DFT results

Q: What does PBEsol give for an oxygen dopant on a boron site in BBa2GePt6 (R-3m, #166) (1 in 4)?
A: The D(E) averaged from about 0.4 eV below to about 0.4 eV above EF is 0.339 states/eV per atom.

Q: What does r²SCAN give for a BiLa2N(100) slab (P4/nmm, #129) (9.5 Å film)?
A: The ionization potential (IP) is 3.04 eV.

Q: What does r2SCAN+rVV10 give for a sheet of Hf2Pt3S7Se3 (Cm) (2 layers) (remark: doubtful)?
A: The electron affinity χ is 4.84 eV.

Task: estimate the r²SCAN result for an aluminum dopant on a germanium site (3-fold site) in Ge2N4Zr (R3m, #160) (1 in 8).
Answer: a 6.045 Å, length of lattice vector c 15.04 Å, mean dopant-site bond length (CN = 3) 1.900 Å and volumetric strain based on volume per atom -0.505 %

Task: estimate the r2SCAN+SOC result for the (11-20) surface of CuGePSe (R3m) (5.8 Å film).
Answer: work function 5.42 eV

Task: estimate the HSE06 result for a sodium dopant on an yttrium site in M-O4TaY (C2/c, #15) (1 in 4).
Answer: theoretical largest energy gap near the Fermi level 3.240 eV, theoretical energy separation between the highest filled and lowest empty states 0.252 eV, total spin moment ms of the cell 2 μ_B and largest on-site spin moment 0.488 μ_B
Experiment gives undoped O4TaY (C2/c) a band gap of 5.0 eV (transmittance).

Q: What does PET-MAD-S 1.6 (machine-learned potential) give for a C6Ta5Zr(010) slab (Cmmm, #65) (6.7 Å film)?
A: The surface energy is 1.70 J/m^2.

Task: estimate the PBEsol result for CaH4KRb (I4mm, #107).
Answer: electron effective mass 0.79 m0

Task: estimate the r2SCAN+rVV10 result for a germanium dopant on a phosphorus site in KPZn (P63/mmc, #194) (1 in 8) (remark: doubtful: the moment doesn't fit the electron count, so bands are partly filled on this k-mesh).
Answer: total spin moment ms of the cell 0.556 μ_B and largest on-site spin moment 0.116 μ_B

Task: estimate the optB88-vdW result for a thin (110)-oriented layer of Ba2SrZn (about 8 Å thick, with Rb for the outermost Ba) (remark: doubtful).
Answer: work function 1.05 eV

Task: estimate the HSE06 result for a PdRh2Ti3(110) slab (P4/mmm, #123) (8.2 Å film) (remark: doubtful: it includes the strain energy of another functional's geometry).
Answer: surface energy 1.82 J/m^2

Task: estimate the PBEsol result for PtPd4MgGe (P4/mmm).
Answer: D(E) averaged from about 0.4 eV below to about 0.4 eV above EF 0.720 states/eV per atom

Task: estimate the PBEsol result for Cl4In2RbTl (P2/m, #10).
Answer: ΔHf -1.12 eV/atom

Task: estimate the HSE06 result for the (100) surface of Ga4AlP4As (I-4m2) (5.8 Å film).
Answer: electron affinity χ 4.81 eV

Q: What does r²SCAN give for a neutral missing oxygen atom (next to 1 Pb and 2 Ti) in O4PbTi (I41md, #109) (24-atom cell, from the pure elements) (remark: doubtful: the cell's symmetry or starting geometry may have kept it from a lower structure)?
A: The E_f is 1.41 eV.

Task: estimate the PET-MAD-S 1.6 (machine-learned potential) result for an Au2SnY2(101) slab (P42/mnm, #136) (10.7 Å film).
Answer: surface energy 1.03 J/m^2

Q: What does r²SCAN give for a neutral La vacancy in BaLa2O4 (Cmcm) (28-atom cell)?
A: The average outward displacement of the defect's nearest neighbors is 0.460 Å and the maximum change in position of a host atom is 1.097 Å.

Q: What does SevenNet-l3i5 (machine-learned potential) give for a CoCu6Ni(11-20) slab (P3m1, #156) (5.0 Å film)?
A: The surface energy is 1.74 J/m^2.

Q: What does SCAN give for a neutral gallium-on-antimony antisite defect (next to 3 Al and 1 Ga) in Al2GaSb3 (P2, #3) (24-atom cell, from the pure elements) (remark: doubtful: it includes the strain energy of another functional's geometry)?
A: The E_f is 1.77 eV.

Q: What does r2SCAN+rVV10 give for Cr5Rh (P4/mmm, #123) (remark: doubtful)?
A: The D(E) averaged from about 0.4 eV below to about 0.4 eV above EF is 0.640 states/eV per atom, the spin polarization P close to the Fermi level is 73.88 % and the largest on-site spin moment is 2.717 μ_B.

Q: What does N12 give for AsBa4Se2 (P21/m, #11)?
A: The D(E) averaged from about 0.4 eV below to about 0.4 eV above EF is 0.559 states/eV per atom.

Q: What does HSE06 give for Al6CoCu3Ni2 (Cmmm, #65)?
A: The D(E) averaged from about 0.4 eV below to about 0.4 eV above EF is 0.191 states/eV per atom, the spin polarization P close to the Fermi level is -10.79 % and the largest on-site spin moment is 1.352 μ_B.

Task: estimate the PBEsol result for a neutral tin-on-gold antisite defect (9-fold site) in AlAu2BaSn (P4/nmm, #129) (30-atom cell, from the pure elements) (remark: doubtful: a label or description may not fit the structure that was computed).
Answer: E_f 0.67 eV

Task: estimate the PBEsol result for Cd2CuInS4 (I-42m, #121).
Answer: theoretical bandgap 0.24 eV